Calculated properties

r²SCAN run on Ca5As3O12Cl (P6_3) finished: volume per atom = 14.3 Å3/atom
the study of doping limits (r2SCAN, against HSE06's band edges) run on stannite-type SnZnAg2S4 finished: n-type Fermi-level limit below EC = 0.217 eV, p-type dopability limit above the valence band edge = 0.07 eV
r2SCAN+rVV10, against HSE06's band edges run on CdCuAgSiTe4 (I-4), Rh_Si defect finished: position of the defect's donor level below E_CBM = 0.60 eV, energy of the defect's acceptor level (E_VBM = 0) = 0.88 eV, depth of the defect's deepest level from the nearer band edge = 0.56 eV
r²SCAN run on InZn2Sc2 (P4/mbm) finished: theoretical density = 5.78 g cm⁻³, formation energy with respect to competing phases = 9 meV atom⁻¹, crystal binding energy relative to isolated atoms = 3.14 eV/atom, density of states at the Fermi energy = 0.55 per eV per atom
r2SCAN+rVV10 run on BiNi2Y5 (I4/mcm) finished: elongation of the Wulff polyhedron = 1, equilibrium crystal shape (ECS) flatness = 1.15, fraction of the Wulff shape covered by the predominant {hkl} family = 18 %, weighted surface energy of the Wulff shape = 1.17 J/m^2, formation energy at a particle size of 5 nm = -0.257 eV/atom, particle sphericity from the Wulff construction = 0.97
r²SCAN run on RuTiGe (Ima2) finished: theoretical density = 8.28 g cm⁻³, formation energy with respect to competing phases = 7 meV atom⁻¹, crystal binding energy relative to isolated atoms = 5.68 eV/atom, density of states at the Fermi energy = 0.30 per eV per atom
r²SCAN run on Bi2AuNi (P-3m1) finished: theoretical density = 12.45 g cm⁻³, formation energy with respect to competing phases = -1 meV atom⁻¹, crystal binding energy relative to isolated atoms = 3.17 eV/atom, density of states at the Fermi energy = 0.43 per eV per atom
RPBE run on SnGaO2(01-12) surface (R-3m) (remark: on (01−12), next to Ga and O) finished: Ea(H2(g) dissociative adsorption, RPBE) = 0.948 eV, ETS for H2 dissociation in RPBE = 0.95 eV
r2SCAN+rVV10 run on MnPS3 (C2/m) finished: maximum atomic magnetic moment μ_max = 4.33 μB, magnetisation μ0M = 0.00 T, magnetic energy difference ΔE = E_other − EFM (lowest-energy other order) = -59 meV per magnetic atom; vs experiment: ordered moment 4.43 μB (for Mn, by neutron diffraction)
r²SCAN run on Ti3V2Mn3 (Immm) finished: volume per atom = 13.6 Å3/atom
r²SCAN run on SrSi2O5 (Cmce) finished: enthalpy of formation = -3.06 eV/atom
r²SCAN run on Ti2N (P4/mmm), neutral v_N defect, N-rich finished: formation energy = 4.02 eV
r²SCAN run on PbSrO2 (P2_1/m) finished: modulus of rigidity (G) = 14 GPa, modulus of elasticity = 35 GPa
r²SCAN run on Al4CaO7(100) surface (C2/c) finished: E_vac − E_VBM = 7.29 eV
the study of a defect (r2SCAN, against HSE06's band edges) run on ordered Cd0.5Zn0.5S (P-4m2), Cu_Cd defect finished: mid-gap defect formation energy in the most favourable chemical-potential limit = 0.42 eV
r2SCAN+D4 run on Nb2TiTe6 (C2/m) finished: modulus of rigidity (G) = 21 GPa, modulus of elasticity = 49 GPa